cassiterite (tin dioxide), (001) surface, 8.0 Å film; r2SCAN; electron affinity: 5.65 eV [experiment: SnO2 (P42/mnm): electron affinity = 4.8 eV]
Bi2SSeTe, sheet; r2SCAN (remark: doubtful); electron affinity: 4.84 eV
1T-hafnium diselenide, two-dimensional crystal, 3 layers; PBE0@PBE; electron affinity: 4.44 eV
Hg3O2Cl2 (space group P21/c), (010) surface, 10.6 Å film; r2SCAN (remark: doubtful: the cells may differ in a second way, such as a distortion that only some of them made, so their differences needn't come from the stated change); electron affinity: 5.20 eV
SnPt2Se6 (space group C2/m), two-dimensional crystal, 1 layer; PBE+D3(BJ); electron affinity: 4.40 eV
Ge2NPO (space group Cc), (010) surface, 12.4 Å film; HSE06@PBE; electron affinity: 4.00 eV
alpha-NaS (space group P-62m), (10-10) surface, 11.1 Å film; HSE06@PBE; electron affinity: 3.01 eV
Sn3Si (space group P3m1), (11-20) surface, 4.4 Å film, hydrogen-capped; PBE; electron affinity: 3.18 eV
BiSbS3 (space group Cm), two-dimensional crystal, 2 layers; r2SCAN+D3(BJ) (remark: doubtful); electron affinity: 5.21 eV
Ba2TiMnSb4 (space group I-4m2), (100) surface, 4.4 Å film; PBE (remark: doubtful); electron affinity: 4.05 eV
SnSe2 (tin diselenide), two-dimensional crystal; LDA; electron affinity: 5.44 eV
InGaSeS, two-dimensional crystal; PBEsol (remark: doubtful); electron affinity: 4.46 eV
CrOCl (chromium(III) oxychloride) (space group Pmmn), two-dimensional crystal, 2 layers; vdW-DF-C09; electron affinity: 5.03 eV
Cs2PtCl3I3 (space group R3m), (11-20) surface, 4.0 Å film; PBE; electron affinity: 4.30 eV
alpha-cristobalite SiO2 (space group P41212), (001) surface, 8.7 Å film; PBEsol; electron affinity: 4.51 eV [experiment: SiO2 (amorphous): electron affinity = 0.9 eV (300 K, approximate)]
Na2CdSnS4 (space group I-42m), (001) surface, 16.4 Å film; r2SCAN; electron affinity: 5.53 eV
CoSbO4 (space group Imma), (110) surface, 6.3 Å film; HSE03; electron affinity: 4.61 eV
β-platinum(II) iodide, (001) surface, 10.2 Å film; HSE06@PBE; electron affinity: 5.15 eV
LiNbO2 (lithium niobite) (space group P6_3/mmc), (11-20) surface, 7.2 Å film; r2SCAN+D3(BJ)-ATM; electron affinity: 2.48 eV
Sc2GaN3 (space group Immm), (010) surface, 9.0 Å film; PBEsol; electron affinity: 3.13 eV
γ-indium monoselenide, two-dimensional crystal, 1 layer; r2SCAN+rVV10; electron affinity: 4.26 eV [experiment: InSe (layered, R3m): electron affinity = 4.45 eV (few layers)]
HfTiSe4 (space group C2/m), two-dimensional crystal, 2 layers; r2SCAN; electron affinity: 5.43 eV
MgCdZn2S4 (space group Cm), (010) surface, 5.9 Å film; LDA; electron affinity: 4.00 eV
Ga2Al3P4As (space group R3m), (11-20) surface, 3.9 Å film; PBE; electron affinity: 3.72 eV
SnGeSe4, two-dimensional crystal; PBE+D3; electron affinity: 5.54 eV
MoSeTe (space group R3m), two-dimensional crystal, 3 layers; optB86b-vdW (remark: doubtful); electron affinity: 5.41 eV
Al3As2Sb (space group P3m1), (11-20) surface, 6.2 Å film; PBE; electron affinity: 5.02 eV
Ta2O5 (tantala) (space group Cmmm), (010) surface, 19.5 Å film; PBEsol; electron affinity: 4.70 eV [experiment: Ta2O5 (phase not stated): electron affinity = 3.2 eV]
GaAl2P3 (space group Imm2), (010) surface, 11.7 Å film; PBE0@PBE; electron affinity: 3.73 eV
InGaAs2 (space group P3m1), (11-20) surface, 10.3 Å film; PBEsol; electron affinity: 4.08 eV
Sn2SSe3 (space group Pc), two-dimensional crystal, 2 layers; r2SCAN+D3(BJ) (remark: doubtful); electron affinity: 5.16 eV
InCu3O2 (space group R-3m), (0001) surface, 13.0 Å film; PBEsol+D3(BJ); electron affinity: 4.04 eV